First-principles data

MoSi7C8 (space group R3m), at 2 GPa by PBE -> lattice constant a 3.092 Å, lattice constant c 62.07 Å, density 3.768 g/cm³, mean distance to the nearest neighbour 1.897 Å, shortest distance from Si to its first shell of neighbours 1.886 Å, longest distance from Si to its first shell of neighbours 1.910 Å
Fe3Co4PtPd4 (space group Pmm2) by MACE-MPA-0 (machine-learned potential) -> volume 13.4 Å³ per atom
MnFe2Al (space group R-3m), under biaxial strain of +1% in the (11-20) plane by LDA -> magnetic moment 0.00 μB per atom; vs lab value: unstrained MnFe2Al (Fm-3m): saturation moment per atom 0.3425 μB (2 K, spontaneous magnetization)
AlNb2 (space group P63/mmc) by PBEsol -> volume 16.8 Å³ per atom
CsInHf2Se6 (space group Amm2), at 4 GPa by PET-OMat-S (machine-learned potential) -> volume 27.8 Å³ per atom
1T-SnSSe by LDA -> formation energy -0.41 eV per atom
In6SbAs5 (space group P3m1), uniaxially strained by -1% along [0001] by r2SCAN -> mean transverse strain 0.233 %
SrMg2Bi2 (space group P-3m1) by GW (G0W0@PBE) -> calculated band gap 0.97 eV
YSc6InN8 (space group C2/m) by r2SCAN -> hole mass (harmonic mean over directions) 0.399 m_e
ThHf2O6 (space group P-31m) by PBEsol -> shear modulus (Hill average) 71.12 GPa, Young's modulus (Hill average) 187.7 GPa, highest zone-centre vibration of the computed cell 698.2 cm⁻¹, Poisson's ratio (Hill average) 0.319, longitudinal speed of sound in a polycrystal 5.433 km/s, transverse speed of sound in a polycrystal 2.799 km/s
HfZrO4 (space group Pban) by SCAN (remark: doubtful: it includes the strain energy of another functional's geometry) -> formation energy -3.85 eV per atom
BiNbC2 (space group P63mc), at 1 GPa by HSE06+D3(BJ)-ATM -> calculated smallest direct gap 1.350 eV
W2MoSi6 (space group C222) by PBEsol -> lattice constant a 4.576 Å, lattice constant b 7.933 Å, lattice constant c 6.593 Å, density 8.771 g/cm³, mean distance to the nearest neighbour 2.556 Å, shortest distance from W to its first shell of neighbours 2.571 Å
AgP2BiSe6, 2D sheet by HSE06@PBE (remark: doubtful) -> ionization energy 6.36 eV
Ti2MoPtSi4 (space group Pm), 4 GPa by PBEsol -> lattice constant a 4.733 Å, lattice constant b 3.618 Å, lattice constant c 6.746 Å, density 7.253 g/cm³, mean distance to the nearest neighbour 2.457 Å
Al2InN3 (space group P-3m1) by PBEsol -> volume 9.7 Å³ per atom
MgZn2Se3 (space group Immm) by PET-OMAD-S (machine-learned potential) -> bulk modulus 74 GPa
NbCrN2 (space group P4/mmm), uniaxially strained by +1.5% along [100] by LDA -> magnetic moment 0.57 μB per atom
phosphorus triiodide (space group R-3), 8 GPa by r2SCAN+D3(BJ) -> volume 27.9 Å³ per atom
HfMoN2 (space group P-3m1) by PBE -> volume 11.0 Å³ per atom
Ti2C (space group R-3m), -1.5% biaxial strain in the (10-10) plane by PBEsol -> density of states within about 0.2 eV of the Fermi level 0.579 states/eV per atom, mean Fermi velocity 3.051 10⁵ m/s, energy relative to the unstrained cell 6.659 meV/atom, mean in-plane stress, positive in tension -4.703 GPa
wurtzite copper iodide (space group P6_3mc) by r2SCAN+D3(BJ) -> volume 26.7 Å³ per atom; vs lab value: volume 28.51 Å³/atom (diffraction)
GeAsSe, 2D sheet, uniaxial strain of +1% in the sheet plane, transverse to the shortest primitive vector by GLLB-SC -> calculated smallest direct gap 2.989 eV
rock-salt yttrium antimonide by MACE-MPA-0 (machine-learned potential) -> volume 30.1 Å³ per atom; vs lab value: volume 29.28 Å³/atom (diffraction)